{"compound": "orthorhombic PdPtS2", "space_group": "Pmmm, No. 47", "system": "(102) surface", "method": "DFT (r2SCAN)", "remark": "may be polar", "surface energy per unit area [J m⁻²]": 0.98}
{"compound": "monoclinic CaMgO6Te2", "space_group": "P21/c, No. 14", "method": "DFT (r2SCAN)", "formation energy per atom [eV per atom]": -1.97}
{"compound": "NbTcB3", "space_group": "Cmcm", "method": "DFT (r2SCAN)", "net magnetic moment μ [μB/atom]": 0.00}
{"compound": "NiRhIn2", "space_group": "P4/mmm", "method": "r²SCAN+rVV10, with independent particles", "optical constant k of the film at 193 nm": 2.60, "thin-film refractive index (n) at λ = 193 nm": 1.97, "thickness for OD 3 at 193 nm [nm]": 40}
{"compound": "rhombohedral Cu3ITe3Ti", "space_group": "R3m, No. 160", "system": "temperature: 300, bands: hse06, carriers: electrons, doping: 19", "method": "perturbation theory (r²SCAN)", "ε∞ used in AMSET": 8.5}
{"compound": "monoclinic Ga2P2Sr", "space_group": "P2/m, No. 10", "method": "DFT (r2SCAN)", "net magnetic moment μ [μB/atom]": 0.00}
{"compound": "Be5Ge2N6", "space_group": "C222", "method": "hybrid DFT (HSE06)", "formation energy per atom [eV per atom]": -0.82}
{"compound": "tetragonal Be2PdSSe2", "space_group": "P-4m2, No. 115", "system": "temperature: 300", "method": "DFT (r2SCAN)", "lattice thermal conductivity along the most conductive direction at room temperature (BTE, r2SCAN) [W/(m K)]": 26.83, "isotopically pure average lattice thermal conductivity at room temperature (r2SCAN, BTE) [W/(m K)]": 22.19, "4ph scattering rate Γ_4ph normalised by the total rate for heat-carrying modes at room temperature (BTE with r2SCAN force constants) [%]": 6.6, "mean free path above which phonons carry half of the heat at room temperature (Boltzmann transport, r²SCAN) [nm]": 72.5, "κL along a at room temperature (BTE, r2SCAN) [W/(m K)]": 26.83, "b-axis lattice thermal conductivity at room temperature from the Boltzmann transport equation with r2SCAN [W/(m K)]": 26.83}
{"compound": "HgSn4", "space_group": "P6/mmm", "system": "(10-10) surface", "method": "DFT (r2SCAN)", "work function φ [eV]": 4.14}
{"compound": "monoclinic AlGaN3Sc", "space_group": "Cc, No. 9", "method": "r²SCAN, for one domain at 0 K", "magnitude of the longitudinal piezoelectric coefficient d33 along c [pC/N]": 14.3}
{"compound": "rhombohedral Au3InO6", "space_group": "R-3m, No. 166", "method": "hybrid DFT (HSE06)", "theoretical band gap [eV]": 3.10}
{"compound": "Na6Cu3Ti2GeO12", "space_group": "C2/m", "method": "HSE06, on the structure from r²SCAN+U", "high-frequency dielectric constant": 3.87}
{"compound": "Mg6Cd2SeS7", "space_group": "P3m1", "method": "hybrid DFT (HSE06)", "theoretical minimum direct band gap [eV]": 2.46}
{"compound": "orthorhombic GaNb3", "space_group": "Cmcm, No. 63", "measured": "GaNb3 (Pm-3n): bulk modulus 198 GPa (powder)", "method": "DFT-PBEsol", "bulk modulus [GPa]": 178}
{"compound": "rhombohedral AlLiN16Si7W4", "space_group": "R3m, No. 160", "method": "DFT (r2SCAN)", "bulk modulus [GPa]": 123}
{"compound": "hexagonal B2InTi2", "space_group": "P-6m2, No. 187", "method": "DFT (r2SCAN)", "formation energy per atom [eV per atom]": -0.80}
{"compound": "tetragonal GeNi2Sc2Te", "space_group": "I-42d, No. 122", "system": "(110) surface, no spin", "method": "DFT (r2SCAN)", "surface energy per unit area [J m⁻²]": 1.50}
{"compound": "monoclinic CuGaGe2P4", "space_group": "Pc, No. 7", "method": "Boltzmann equation in r²SCAN+rVV10", "fraction of the phonon thermal conductivity carried by interband tunneling at room temperature (r2SCAN BTE) [%]": 0.36, "ratio of maximum to minimum directional lattice thermal conductivity at room temperature from the Boltzmann transport equation with the r2SCAN functional": 1.08, "smallest eigenvalue of the κL tensor at room temperature (r2SCAN-BTE) [W/(m K)]": 46.84, "average phonon linewidth-to-frequency ratio at room temperature from the Boltzmann transport equation with r2SCAN [%]": 0.56, "average κ_lat (r2SCAN+vdW, 300 K) [W/(m K)]": 48.8}
{"compound": "chromatite (calcium chromate(VI))", "method": "PBEsol, on the structure from r²SCAN+U", "ε∞ (PBEsol)": 3.64}
{"compound": "monoclinic BeN4Si2Zn", "space_group": "P21, No. 4", "method": "hybrid DFT (HSE06)", "V/N [Å3/atom]": 9.3}
{"compound": "FeAuO2", "space_group": "P42/mcm", "method": "r²SCAN+U", "ρ [g/cm3]": 7.74, "E_hull (compound itself excluded from the hull) [meV/atom]": 257}
{"compound": "tetragonal B2Fe5Si", "space_group": "I4/mcm, No. 140", "method": "DFT (r2SCAN)", "ρ [g/cm3]": 6.92, "E_hull (compound itself excluded from the hull) [meV/atom]": -3, "E_coh [eV per atom]": 5.31, "total density of states (TDOS) at EF [per eV per atom]": 0.52}
{"compound": "cubic BaH3Ni", "space_group": "Pm-3m, No. 221", "method": "DFT (r2SCAN)", "largest atom-resolved magnetic moment [μB]": 0.51, "magnetization [T]": 0.00, "absolute value of the spin polarization at EF [%]": 0.00, "lowest energy among non-FM spin configurations, referenced to FM [meV per magnetic atom]": -22}
{"compound": "Ho5Al4", "space_group": "P63/mcm", "method": "DFT (r2SCAN)", "r2SCAN full-QHA average linear CTE at room temperature [10⁻⁶/K]": 13.6, "fraction of the positive contribution to thermal expansion canceled by modes with negative Grüneisen parameters at room temperature (r2SCAN) [%]": 0.00}